First-principles data

compound	space group	case	functional	remark	result	measured
wurtzite ZnO	P63mc, no. 186	-	rigid-ion Morse (force field)	-	maximum zone-centre phonon frequency ω_max of the modelled cell 658.3 1/cm	-
PbSnO3	R-3	at 9 GPa	PET-OMAD-S (machine-learned potential)	doubtful: it relaxed to a cell whose proportions differ from the given one's by over 8%	cell volume per atom 14.0 Å^3/atom	PbSnO3 (Fd-3m) at ambient pressure: volume 15.39 Å³/atom (diffraction)
orthorhombic InAl2N3	Imm2, no. 44	-	r²SCAN	without LO-TO splitting	highest phonon wavenumber at q = 0 (without LO–TO splitting) 730 1/cm	-
tetragonal HfCo2B2	I4/mmm, no. 139	-	HSE06	-	mean density of states in a window of roughly ±0.2 eV centred on EF 0.222 states/eV per atom; modulus of rigidity (Hill average) 190.1 GPa; VRH-averaged elastic modulus E 458.5 GPa; c11 489.9 GPa; c12 152.2 GPa; c13 160.4 GPa	-
rhombohedral Li2ClBr	R-3m, no. 166	-	DSH	-	computed minimum direct energy gap 7.715 eV	-
rhombohedral KHCl2	R-3m, no. 166	-	SevenNet-0 (machine-learned potential)	-	cell volume per atom 30.2 Å^3/atom	-
tetragonal CoPd3	P4/mmm, no. 123	(001)-plane biaxial strain: -1%	r²SCAN	-	cell volume per atom 14.0 Å^3/atom	-
monoclinic NaBiS2	Pm, no. 6	-	PBEsol	-	B0 38 GPa	-
orthorhombic GeSi3C3Sn	Pmm2, no. 25	-	r²SCAN+rVV10	without LO-TO splitting	highest phonon wavenumber at q = 0 (without LO–TO splitting) 867 1/cm	-
orthorhombic MgRuSn	Pmmm, no. 47	-	PBEsol+DMFT	-	long-time d-shell moment in the paramagnet (maximum over sites) 0.057 Bohr magnetons; maximum instantaneous local moment of a d shell 1.356 Bohr magnetons; ratio of the quasiparticle effective mass to the band mass 1.119	-
rhombohedral CdZn4Te5	R3m, no. 160	-	r²SCAN+SOC	-	cell volume per atom 29.9 Å^3/atom	-
alpha-N	Pa-3, no. 205	at 4.5 gigapascals	SevenNet-0+D3(BJ) (machine-learned potential)	-	cell volume per atom 14.6 Å^3/atom	-
Hg2Te2Se3S	Cm	+1.5% biaxial strain in the (001) plane, other dimensions held	r²SCAN+D3(BJ)	-	softest optical mode frequency at q = 0 (negative if unstable) -59.45 1/cm	-
BaAu2InSn	I-4m2	-	PET-MAD-S 1.6 (machine-learned potential)	-	c44 27.44 GPa; ν_VRH 0.348; longitudinal sound speed in the polycrystalline material 3.026 km s⁻¹; isotropic aggregate VS 1.462 km s⁻¹; Debye temperature from elastic wave velocities 164.5 K	-
tetragonal TiSn2	I4/mcm, no. 140	-	PBEsol	without LO-TO splitting	highest phonon wavenumber at q = 0 (without LO–TO splitting) 270 1/cm	-
cinnabar HgTe	-	+3.6% shear, axes [11-20] and [0001]	PBEsol	-	total energy per atom referenced to zero strain 2.230 meV atom⁻¹; τ 0.665 GPa	-
Mn2CoGa	F-43m	+1.2% biaxial strain in the (001) plane	mBEEF	-	cell volume per atom 12.7 Å^3/atom	-
tetragonal Ta3MnRh4	I4/mmm, no. 139	-	HSE06	without LO-TO splitting	highest phonon wavenumber at q = 0 (without LO–TO splitting) 241 1/cm	-
tetragonal CsKH2I4	I422, no. 97	-	HSE06	-	computed minimum direct energy gap 4.658 eV	-
tetragonal BaMg2AgGe	I4mm, no. 107	-	r²SCAN	-	cell volume per atom 25.6 Å^3/atom	-
tetragonal WAgGa	P4/nmm, no. 129	-	r²SCAN	-	room-temperature resistivity 33.8 uOhm cm	-
GaAl4P5	I-4m2	-	r²SCAN	-	softest optical mode frequency at q = 0 (negative if unstable) 93.38 1/cm; average κL at 300 K 48.15 W/(m·K); phonon thermal conductivity perpendicular to the c-axis at 300 K 58.00 W/(m·K); orientation-averaged phonon thermal conductivity at 300 K for isotopically pure material 48.85 W/(m·K)	-
tetragonal HfNb2Al	P4/mmm, no. 123	same cell size and shape as TaNb2Al	r²SCAN	-	mean nearest-neighbour distance 2.754 Å; average nearest-neighbor distance at the 14-coordinate Hf site 3.079 Å	-
orthorhombic Nb8AsP7	Cmm2, no. 35	at 12 gigapascals	r²SCAN	-	cell volume per atom 15.3 Å^3/atom	-